Task: estimate the r2SCAN meta-GGA result for Na2CuCdF7 in Imma.
Answer: V/N 13.1 A^3/atom

Q: What does DFT (PBE) give for Cu2MgMn3O8 in R-3m?
A: The V/N is 10.3 A^3/atom.

Task: estimate the r2SCAN meta-GGA result for KSi2BO6 in P1.
Answer: V/N 12.7 A^3/atom
Measurements on KSi2BO6 (P212121) find a volume of 12.23 Å³/atom (diffraction).

Task: estimate the r²SCAN+rVV10 result for Hg4B6O11 in C2.
Answer: V/N 12.7 A^3/atom

Task: estimate the DFT (PBE) result for Cs2Mg2FeTe4 in Ibam.
Answer: V/N 37.6 A^3/atom

Task: estimate the r²SCAN+rVV10 result for CdP2 in Pna21.
Answer: V/N 23.1 A^3/atom
Measurements on CdP2 (Pna21) find a volume of 23.07 Å³/atom (diffraction).

Q: What does r2SCAN meta-GGA give for TiNbCo4Al2 in R-3m?
A: The V/N is 12.7 A^3/atom.

Task: estimate the DFT (PBE) result for La2Mg2Ir3Si3 in P-4m2.
Answer: V/N 20.5 A^3/atom